Calculated properties

Task: estimate the PBE result for rock salt CrN (space group Fm-3m) (remark: not the ground state).
Answer: magnetic moment per atom 1.04 μB per atom

Task: estimate the PBEsol result for TmZrSb (space group I4/mmm) (+3.6% uniaxial deformation along [110], cell otherwise fixed).
Answer: magnetic moment per atom 0.43 μB per atom

Q: What does r2SCAN give for MnNiB2P2 (space group Pm)?
A: The magnetic moment per atom is 0.40 μB per atom.

Task: estimate the r2SCAN result for Sr2NiMoO6 (space group I4/m) (+2% uniaxial strain along [100]).
Answer: magnetic moment per atom 0.20 μB per atom

Task: estimate the LDA result for MnCoPdPt (space group Pmm2) (in the unit cell of MnCoPdNi).
Answer: magnetic moment per atom 1.34 μB per atom

Q: What does PBEsol give for CrPtO2 (space group C2/m) (+2% (010) biaxial strain)?
A: The magnetic moment per atom is 0.00 μB per atom.

Q: What does r2SCAN give for CoIrNiAl (space group Pmmm)?
A: The magnetic moment per atom is 0.59 μB per atom.

Q: What does PBE give for Mn2NiCuSb2 (space group R3m)?
A: The magnetic moment per atom is 1.46 μB per atom.

Q: What does revPBE give for antiperovskite Gd3AlC (-0.5% (001) biaxial strain)?
A: The magnetic moment per atom is 4.28 μB per atom.

Task: estimate the PBE result for SbVAs2I2 (space group P-6m2).
Answer: magnetic moment per atom 0.16 μB per atom

Q: What does PBEsol give for PdFe (space group P-6m2) (on the lattice of CoFe) (remark: doubtful)?
A: The magnetic moment per atom is 1.01 μB per atom.
Experimentally, unstrained Fe0.5Pd0.5 (alloy, Fm-3m) has a saturation moment per atom of 1.604 μB.

Task: estimate the PBE result for IrCo3 (space group P-6m2) (+1% (0001) biaxial strain).
Answer: magnetic moment per atom 1.27 μB per atom

Q: What does HSE06 give for CrTaO4 (space group Cmmm) (-3% biaxial (001) strain at constant perpendicular cell length)?
A: The magnetic moment per atom is 0.50 μB per atom.

Q: What does revTPSS give for ilmenite-type MnGeO3 (-3.6% uniaxial deformation along [0001], cell otherwise fixed)?
A: The magnetic moment per atom is 0.00 μB per atom.

Task: estimate the rev-vdW-DF2+U result for TiCr3O6 (space group R3) (remark: doubtful).
Answer: magnetic moment per atom 0.20 μB per atom

Task: estimate the PBE result for CsCl-type FeAl (-1% (110) biaxial strain).
Answer: magnetic moment per atom 0.35 μB per atom

Task: estimate the LAK result for CrHf4NbN6 (space group P-3m1).
Answer: magnetic moment per atom 0.17 μB per atom

Q: What does PBE+U give for GdLa2V2C6 (space group I4/mmm)?
A: The magnetic moment per atom is 0.62 μB per atom.

Task: estimate the r2SCAN result for MnCoNi2 (space group Pmmm) (+1% uniaxial deformation along [001]).
Answer: magnetic moment per atom 0.00 μB per atom

Q: What does r2SCAN give for Co (space group Fm-3m)?
A: The magnetic moment per atom is 1.84 μB per atom.
In experiments on it, the saturation moment per atom is 1.7 μB (close-packed cubic).

Task: estimate the revPBE result for MnSe (space group P6_3/mmc) (under 16 GPa) (remark: not the ground state).
Answer: magnetic moment per atom 1.16 μB per atom

Q: What does PBEsol give for PtFeNi6 (space group Fm-3m) (-0.75% (001) biaxial strain)?
A: The magnetic moment per atom is 0.86 μB per atom.

Q: What does LDA give for RbYCr2O6 (space group P4/mmm) (FM state)?
A: The magnetic moment per atom is 0.40 μB per atom.

Q: What does WC give for MnCoPt3Fe3 (space group P-4m2)?
A: The magnetic moment per atom is 1.85 μB per atom.

Task: estimate the PBE+U result for CoZnO2 (space group Cm) (-2.25% biaxial (001) strain at constant perpendicular cell length).
Answer: magnetic moment per atom 0.00 μB per atom

Q: What does r2SCAN give for Mn2SeSO8 (space group Amm2)?
A: The magnetic moment per atom is 0.83 μB per atom.

Task: estimate the vdW-DF-C09 result for VNiSi (space group P-62m) (in the unit cell of VRuSi).
Answer: magnetic moment per atom 0.26 μB per atom

Task: estimate the r2SCAN result for Ag2CrTa6O18 (space group C2/m).
Answer: magnetic moment per atom 0.07 μB per atom

Q: What does PBEsol give for CsMoO3 (space group Pm-3m) (in the unit cell of CsMoF3)?
A: The magnetic moment per atom is 0.00 μB per atom.

Task: estimate the PBEsol result for VFeC (space group P3m1) (at 8 GPa).
Answer: magnetic moment per atom 0.23 μB per atom

Q: What does LDA give for SnNiPF (space group P4/mmm) (under 12 GPa)?
A: The magnetic moment per atom is 0.16 μB per atom.

Q: What does PBEsol give for VNiAs (space group F-43m) (in the unit cell of VNiSb)?
A: The magnetic moment per atom is 0.67 μB per atom.